Calculated properties

Y2V3Ge4 in P21/c by DFT-r2SCAN -> volume per atom 17.7 A^3/atom
C19H16BrNO in P21 by r2SCAN+rVV10 -> volume per atom 9.7 A^3/atom
CeBrCl2 in P21/m by r2SCAN+U -> volume per atom 27.9 A^3/atom
V4GaGeC2 in P-6m2 by DFT-r2SCAN -> volume per atom 11.8 A^3/atom
La2Pd9Sb3 in Cmcm by DFT-r2SCAN -> volume per atom 19.0 A^3/atom
Mg14ZnNiO16 in P4/mmm by r2SCAN+U -> volume per atom 9.3 A^3/atom
CsLiI2 in Cmc21 by r2SCAN+rVV10 -> volume per atom 39.4 A^3/atom
Ca12MgAg5 in Immm by DFT-r2SCAN -> volume per atom 32.2 A^3/atom
La2ZnGe3 in Fmmm by DFT-r2SCAN -> volume per atom 23.1 A^3/atom
Tl2CuI3 in Pnnm by r2SCAN+rVV10 -> volume per atom 33.5 A^3/atom [expt.: volume = 34.17 Å³/atom (diffraction)]
HfFe5 in F-43m by DFT-r2SCAN -> volume per atom 13.3 A^3/atom
Na3PbIn3I8 in R-3m by r2SCAN+rVV10 -> volume per atom 39.0 A^3/atom
C11H17ClO2 in P-1 by r2SCAN+rVV10 -> volume per atom 8.3 A^3/atom
C5H5N3OS in P21/c by r2SCAN+rVV10 -> volume per atom 10.8 A^3/atom [expt.: volume = 11.65 Å³/atom (298 K, diffraction)]
Na2AgSbCl6 in R3 by r2SCAN+rVV10 -> volume per atom 25.2 A^3/atom
LaYAg2Sn2 in P3m1 by DFT-r2SCAN -> volume per atom 25.3 A^3/atom